Simulation summary

- NaPrRuH6 (space group P42/mmc, #131): GGA-PBEsol crystal density 4.989 g cm⁻³, average nearest-neighbor distance ⟨dNN⟩ 1.884 Å, lattice parameter a 4.985 Å, lattice parameter c 7.258 Å
- ordered Hf0.125Ti0.875O2 (space group P1, #1), ε_[001] = -1%, uniaxial: HSEsol computed band gap Eg 3.84 eV
- LaNi2TaO6 (space group R3, #146): CHGNet 0.3.0 (machine-learned potential) (remark: without LO-TO splitting) maximum zone-center phonon frequency (no LO-TO splitting) 654 cm⁻¹
- La3Au2Ga2 (space group C2/m, #12): r2SCAN+SOC density of states within about 0.2 eV of the Fermi energy 0.692 states/eV per atom
- CsRbPtH4 (space group I-4m2, #119), ε_[100] = -1%, uniaxial: HSE computed direct band gap 3.689 eV, strain energy per atom 0.086 meV/atom, axial stress under uniaxial loading (tensile positive) -0.118 GPa
- Sr3Ga (space group P4/mmm): LDA lowest zone-center optical phonon frequency (negative if imaginary) 61.84 cm⁻¹
- Ti6In2N (space group P4/mmm, #123): PBEsol+DMFT largest paramagnetic-state d-shell local moment at long times 0.453 μB, max. instantaneous d moment 1.720 μB, quasiparticle mass enhancement 1/Z 1.421
- ordered MnS0.5Te0.5 (space group Pmc21, #26): MACE-MPA-0 (machine-learned potential) mean atomic volume 27.4 Å3/atom
- Ag3In4 (space group C2/m): GGA-PBEsol crystal density 8.184 g cm⁻³, average nearest-neighbor distance ⟨dNN⟩ 2.783 Å, lattice parameter a 7.575 Å, b-axis lattice constant 4.449 Å, lattice parameter β (conventional cell) 105.1 °, avg. NN distance at the Ag site (8 neighbors) 2.831 Å
- CuMn2NbO6 (space group R3, #146): GGA-PBEsol net magnetic moment μ 0.20 μB per atom
- Pb (space group Im-3m): r²SCAN mean atomic volume 31.0 Å3/atom; vs experiment: Pb (Fm-3m): volume = 30.32 Å³/atom (diffraction)
- WP (space group Fm-3m, #225): MS1 mean atomic volume 15.0 Å3/atom; vs experiment: WP (Pnma): volume = 14.39 Å³/atom (diffraction)
- SnZrO3 (space group Amm2), +1% biaxial strain in the (010) plane: LMBJ harmonic mean of the directional hole effective masses 0.711 m_e
- Cs2SrS2O8 (space group R-3m, #166): LDA computed direct band gap 5.428 eV
- PbHgZnTe3 (space group I4mm): HSE computed band gap Eg 0.00 eV
- Sc2VAsO8 (space group I-4), -1% uniaxial strain along [001]: HSE electron effective mass m* 3.22 m_e
- CoNiCu6 (space group P4/mmm): r²SCAN E_form 0.07 eV/atom
- KOsOCl4 (space group C2/m, #12): MVS (remark: doubtful: the k-mesh, or the interpolation on it, may be too coarse) largest atomic spin magnetic moment 0.641 μB
- chalcopyrite-type CuPN2, +0.8% biaxial strain parallel to (100): PET-OMat-S (machine-learned potential) strain energy per atom 1.184 meV/atom, direction-averaged in-plane stress σip (positive for tension) 2.405 GPa
- Ca2Sn4BiSb3 (space group Pm, #6), at 2 GPa: GGA-PBEsol lattice parameter a 4.490 Å, b-axis lattice constant 4.537 Å, lattice parameter c 13.04 Å, crystal density 7.168 g cm⁻³, average nearest-neighbor distance ⟨dNN⟩ 3.192 Å, shortest Bi nearest-neighbour distance 3.188 Å
- TiSi4C4Sn (space group Cm): LDA density of states within about 0.2 eV of the Fermi energy 0.305 states/eV per atom
- Zr4C2PSe (space group P-6m2, #187), using the Ti4C2PSe cell parameters: BEEF-vdW density of states within about 0.2 eV of the Fermi energy 0.341 states/eV per atom
- TiGe3 (space group Cmcm, #63): GGA-PBEsol E_form -0.30 eV/atom
- Na2Ba2UO2S4 (space group P-1), +1.5% biaxial strain in the (001) plane: GGA-PBEsol mean atomic volume 23.1 Å3/atom; vs experiment: unstrained Na2Ba2UO2S4 (P-1): volume = 22.92 Å³/atom (100 K, diffraction)